Computed values

r²SCAN+rVV10 gives the (0001) surface of Cu2Mg5Cd3I18 in P321 an ionization potential (IP) of 5.94 eV.

DFT (r2SCAN) predicts that the (100) surface of LiSnS in C2/m has an ionization potential (IP) of 3.92 eV.

DFT (r2SCAN) gives AgGeSbSe3(010) surface in P21/c an ionization potential (IP) of 4.90 eV.

r²SCAN+rVV10 predicts that the (001) surface of MgCuSb in I-4c2 has an ionization potential (IP) of 4.18 eV.

r²SCAN+rVV10 predicts that SnBiLiS4(110) surface in P4/nnc has an ionization potential (IP) of 5.91 eV.

DFT (r2SCAN) gives cubic BAs(110) surface in F-43m an ionization potential (IP) of 5.28 eV.

DFT (r2SCAN) predicts that Ir2S3(100) surface in Pbcn has an ionization potential (IP) of 5.21 eV.

r²SCAN+rVV10 gives Na2SO3(0001) surface in P-3 an ionization potential (IP) of 4.45 eV.

r²SCAN+rVV10 predicts that the (001) surface of ottemannite Sn2S3 in Pnma has an ionization potential (IP) of 5.47 eV. When Sn2S3 (Pnma) is measured, the ionisation energy is 4.66 eV (single crystal, 300 K, XPS).

r²SCAN+rVV10 gives BPH4(100) surface in Pmma an ionization potential (IP) of 6.34 eV.

r²SCAN+rVV10 predicts that AlGa3As4(11-20) surface in P3m1 has an ionization potential (IP) of 5.37 eV.

r²SCAN+rVV10 gives 2H-GaS(0001) surface an ionization potential (IP) of 6.18 eV. In experiments on GaS (P63/mmc), the ionisation energy is 6.5 eV (ultraviolet photoemission in ultrahigh vacuum).

r²SCAN+rVV10 predicts that Sn3PbO8(100) surface in Immm has an ionization potential (IP) of 7.69 eV.

r²SCAN+rVV10 gives HfPt3K2S6(0001) surface in R-3m an ionization potential (IP) of 3.17 eV.

DFT (r2SCAN) gives the (110) surface of CsRbHfMoN4 in P213 an ionization potential (IP) of 3.11 eV.

DFT (r2SCAN) gives LaSeS(102) surface in P21/c an ionization potential (IP) of 5.45 eV.

DFT (r2SCAN) gives La2O2Te(103) surface in I4/mmm an ionization potential (IP) of 3.63 eV.

DFT (r2SCAN) predicts that Ruddlesden-Popper TiSr2O4(001) surface has an ionization potential (IP) of 4.18 eV.

DFT (r2SCAN) gives BePo(11-20) surface in P63mc an ionization potential (IP) of 4.96 eV.

r²SCAN+U predicts that NiPdB2O6(10-14) surface in R-3 has an ionization potential (IP) of 7.21 eV.

DFT (r2SCAN) gives TiMgN2(10-14) surface in R-3m an ionization potential (IP) of 4.31 eV.

r²SCAN+rVV10 predicts that TaAg2NaSeS3(010) surface in Pmn21 has an ionization potential (IP) of 6.03 eV.

r²SCAN+rVV10 gives PdTl2As4Se6S2(001) surface in P-1 an ionization potential (IP) of 5.21 eV.

DFT (r2SCAN) predicts that PtCoNaO4(110) surface in Imma (spin-paired calculation) has an ionization potential (IP) of 5.09 eV.